Task: estimate the DFT-PBEsol result for Sc3RhCo2 (space group I4/mmm) (I4/mmm order with 67% unlike pairs).
Answer: V/N 15.2 Å³/atom

Q: What does DFT-r2SCAN give for Tl₃ErV₂O₈ (space group P3̄m1, trigonal)?
A: The V/N is 16.9 Å³/atom.

Task: estimate the SevenNet-0 (machine-learned potential) result for Cd₂Gd (space group Fd3̄m, cubic).
Answer: V/N 24.8 Å³/atom

Task: estimate the WC result for tungsten(IV) oxide (WO₂) (space group Fm3̄m, cubic).
Answer: V/N 9.8 Å³/atom
As measured, WO2 (P21/c) has a volume of 11.09 Å³/atom (diffraction).

Q: What does HSE06+D3 give for carbon bisulfide (CS₂) (space group Pa3̄, cubic) (under biaxial strain of +0.8% in the (001) plane)?
A: The V/N is 30.9 Å³/atom.

Task: estimate the MACE-MPA-0 (machine-learned potential) result for Ti₄InPbN₂ (space group P6̄m2, hexagonal) (under biaxial strain of -3.6% in the (0001) plane).
Answer: V/N 14.2 Å³/atom

Q: What does DFT-PBEsol give for HfZr₂Ni₄Ge₄ (space group Immm, orthorhombic) (+0.5% [100] uniaxial strain)?
A: The V/N is 14.7 Å³/atom.

Q: What does DFT-r2SCAN give for CoNi₂Cu₃Al₆ (space group Pm, monoclinic) (under biaxial strain of +4.5% in the (001) plane) (remark: doubtful)?
A: The V/N is 12.9 Å³/atom.

Q: What does DFT-PBEsol give for hafnium(IV) silicate (HfSiO₄) (space group F4̄3m, cubic)?
A: The V/N is 23.0 Å³/atom.
Experimentally, HfSiO4 (I41/amd) has a volume of 10.73 Å³/atom (diffraction).

Q: What does DFT-PBEsol give for RhCo₂Cu₂Al (space group Imm2, orthorhombic)?
A: The V/N is 12.0 Å³/atom.

Task: estimate the DFT-r2SCAN result for Cd₃Sn₂SSe₄ (space group R3m, rhombohedral).
Answer: V/N 31.0 Å³/atom

Task: estimate the DFT-PBEsol result for GaBSbAs (space group Pmm2, orthorhombic).
Answer: V/N 20.3 Å³/atom

Task: estimate the DFT-PBEsol result for cotunnite hafnium(IV) oxide.
Answer: V/N 9.7 Å³/atom
As measured, HfO2 (P21/c) has a volume of 11.53 Å³/atom (diffraction).

Task: estimate the MEAM (force field) result for L12 PtNi3 (space group Pm-3m).
Answer: V/N 12.0 Å³/atom

Q: What does DFT-PBEsol give for NaRuFeP₂ (space group C2, monoclinic) (remark: doubtful: it relaxed to a cell whose proportions differ from the given one's by over 8%)?
A: The V/N is 14.3 Å³/atom.

Task: estimate the rev-vdW-DF2 result for mitrofanovite Pt₃Te₄ (space group R3̄m, rhombohedral).
Answer: V/N 23.9 Å³/atom
Experiment gives it a volume of 23.21 Å³/atom (diffraction).